Simulation summary

| formula | symmetry | case | measured | functional | result |
|---|---|---|---|---|---|
| bct Sn | #139 | - | a = 3.182, c = 5.831 Å (diffraction); Sn (β (white, body-centred tetragonal), I41/amd): density = 7.29 g/cm³ | r²SCAN | lattice constant a 3.963 Å; lattice constant c 3.450 Å; density 7.277 g/cm³; mean distance to the nearest neighbour 3.291 Å; shortest distance from Sn to its first shell of neighbours 3.291 Å; longest distance from Sn to its first shell of neighbours 3.450 Å |
| ordered Ge₀.₂₅Sn₀.₇₅S | #8 | at a pressure of 2 GPa | - | rev-vdW-DF2 | lattice constant a 5.704 Å; lattice constant b 5.654 Å; lattice constant c 11.62 Å; density 5.050 g/cm³; mean distance to the nearest neighbour 2.568 Å; mean distance from the S site to its first shell of neighbours 2.701 Å |
| BiSb | #160 | - | BiSb (R-3m): density = 8.392 g/cm³ (284.15 K, specific gravity of Bi-Sb alloy) | GGA-PBE | lattice constant a 4.487 Å; lattice constant c 11.84 Å; density 7.980 g/cm³; mean distance to the nearest neighbour 3.031 Å; shortest distance from Bi to another atom 3.031 Å |
| AlS₄Ti₂ | #227 | at a pressure of 9 GPa | - | GGA-PBEsol | lattice constant a 9.756 Å; density 3.590 g/cm³; mean distance to the nearest neighbour 2.244 Å |
| B₂BaCrO₆ | #148 | - | - | PBE+U | lattice constant a 5.031 Å; lattice constant c 17.00 Å |
| BiSb₃Te₆ | #160 | - | - | PBE+D3(BJ) | lattice constant a 4.304 Å; lattice constant c 59.72 Å; density 6.967 g/cm³; mean distance to the nearest neighbour 3.049 Å; shortest distance from Bi to its first shell of neighbours 3.060 Å; longest distance from Bi to its first shell of neighbours 3.230 Å |
| Bi₂O₆PbSn | #155 | at a pressure of 7.5 GPa | - | GGA-PBEsol | lattice constant a 6.049 Å; lattice constant c 14.42 Å; density 9.154 g/cm³; mean distance to the nearest neighbour 2.117 Å; shortest distance from Bi to its first shell of neighbours 2.215 Å; longest distance from Bi to its first shell of neighbours 2.389 Å |
| CdCr₂FeO₆ | #26 | - | - | PBE+U | lattice constant a 7.623 Å; lattice constant b 5.203 Å; lattice constant c 5.328 Å |